| formula | symmetry | case | theory | calculated band gap [eV] | expt. |
|---|---|---|---|---|---|
| Pb2ZnS3 | Cmcm | - | DFT (LDA) | 0.2 | - |
| Cs4BeSb2 | R-3m | - | hybrid DFT (HSE06) | 1.6 | - |
| AgPtCuAl | Pmmm | - | SCAN | 0.0 | - |
| AgCu8 | I4/mmm | - | hybrid DFT (HSE06) | 0.0 | - |
| Al2B3N5 | R3m | ε_biax = -2.25% in the (0001) plane | DD-RSH-CAM | 4.6 | - |
| HfRu2In | Fm-3m | - | HISS | 0.0 | - |
| Cs2AgCl | P4/mmm | - | DFT (LDA) | 0.6 | - |
| In3BP4 | Pmm2 | keeping the Ga3BP4 lattice | HISS+SOC | 1.0 | - |
| RbNaCdTe2 | I-4m2 | - | TPSS | 1.2 | - |
| Ge5Si | I-4m2 | - | HISS | 1.3 | - |
| rock-salt CaTe | - | - | DFT-PBEsol | 1.3 | optical gap 4.1 eV |
| Mg2ZnS3 | Cc | - | hybrid DFT (HSE06) | 4.1 | - |
| TiSiO4 | I-4 | - | WC | 4.1 | - |
| ordered Pd5Zn0.5Hg0.5 | C2/m | - | HISS | 0.0 | - |
| SnPb3CGe3 | P3m1 | - | PBEsol+SOC | 0.0 | - |
| MgN6 | Fddd | - | DFT-PBEsol | 4.3 | - |